{"formula": "BaIr₂Cu", "sg": "#160", "case": "under biaxial strain of -2.4% in the (0001) plane", "xc": "PBEsol", "mean atomic volume [Å^3/atom]": 21.3}
{"formula": "B₄P₂AsSb", "sg": "#115", "xc": "PBEsol", "B0 [GPa]": 143}
{"formula": "FeRu₂Co₃Ga₆", "sg": "#12", "xc": "SOGGA11", "mean atomic volume [Å^3/atom]": 13.1}
{"formula": "CdAl₄P₄Se", "sg": "#160", "xc": "PBEsol", "single-crystal elastic constant C13 [GPa]": 45.97, "single-crystal elastic constant C33 [GPa]": 154.3, "single-crystal elastic constant C44 [GPa]": 31.08, "ν_VRH": 0.296, "isotropic aggregate VP [km s⁻¹]": 6.300, "transverse sound velocity vt of the polycrystalline aggregate [km s⁻¹]": 3.389}
{"formula": "ThNF", "sg": "#166", "xc": "HSE06", "mean atomic volume [Å^3/atom]": 15.6}
{"formula": "4H hexagonal Ag", "measured": "volume 18.04 Å³/atom (diffraction)", "xc": "HSE06", "mean atomic volume [Å^3/atom]": 17.8}
{"formula": "SrCa₂MgO₄", "sg": "#65", "xc": "r2SCAN", "me* [m0]": 0.61}
{"formula": "alpha-WO₃", "sg": "#130", "case": "(001) biaxial strain, ε∥ = +2%, ε⊥ = 0", "xc": "r2SCAN", "remark": "doubtful", "distance from oxygen to the closest atom in its first coordination shell [Å]": 1.740}